DFT results

Calculations on C4 Ca1 Y1 (Cmmm) with HISS yield a theoretical energy gap of 0.00 eV.
With SevenNet-l3i5 (machine-learned potential), we obtain for BaSrI2Cl2 (R3m) a maximum zone-centre vibrational frequency of the computational cell of 144.0 1/cm.
Calculations on orthorhombic Cu2GeSe3 with PET-OMat-S (machine-learned potential) (remark: without LO-TO splitting) yield a top zone-centre optical mode of 252 1/cm.
With PET-OMat-S (machine-learned potential), we obtain for AuAsTe4 (C2/m) (at 4.5 GPa) a lowest ω_opt(Γ) (< 0 if imaginary) of 45.11 1/cm.
Calculations on Hf3 P4 Ti1 (P3m1) (at 5 GPa) with DFT (r2SCAN) yield an a-axis lattice constant of 3.586 angstrom, a lattice parameter c of 12.08 angstrom, a calculated density of 8.727 g/cm3, a mean nearest-neighbor separation of 2.523 angstrom, a minimum distance from Ti to its nearest neighbors of 2.426 angstrom and a largest Ti–ligand distance in the first coordination shell of 2.572 angstrom.
With MACE-MPA-0 (machine-learned potential), we obtain for K4 Se1 Te1 (R-3m) a mean atomic volume of 42.5 A^3/atom.
Calculations on N2 Zr3 (R-3m) (+2.4% uniaxial strain along [1-100], other dimensions held) with DFT (r2SCAN) yield a theoretical energy gap of 0.00 eV.
With DFT (LDA), we obtain for S3 Te1 Zr2 (P3m1) (-0.5% biaxial strain in the (0001) plane) an average DOS within approximately ±0.2 eV of the Fermi level of 0.249 states/eV per atom.
Calculations on S1 Te1 Y2 (R-3m) with DFT-PBEsol (remark: without LO-TO splitting) yield a top zone-centre optical mode of 319 1/cm.
Calculations on Cd1 Hg1 S4 Zn2 (P-42m) (+3.6% shear strain between [110] and [001]) with DFT-PBEsol yield a total energy per atom referenced to zero strain of 2.989 meV atom⁻¹ and a shear stress τ of 1.213 GPa.
Calculations on ferroelectric orthorhombic ZrO2 with DFT (r2SCAN) yield a calculated density of 5.986 g/cm3, a mean nearest-neighbor separation of 2.068 angstrom, an a-axis lattice constant of 5.287 angstrom, a lattice constant b of 5.073 angstrom, a lattice parameter c of 5.098 angstrom and an average nearest-neighbor distance at the 7-coordinate Zr site of 2.166 angstrom. In experiments on it, a = 5.26, b = 5.068, c = 5.077 Å (diffraction, on the paper's own axes). In experiments on ZrO2 (phase not stated), the density is 5.82 g/cm³ (300 K).
Calculations on Cu3Au-type Pt3In with r²SCAN-L yield an average DOS within approximately ±0.2 eV of the Fermi level of 0.784 states/eV per atom and an average electron speed at the Fermi level of 3.912 10⁵ m/s.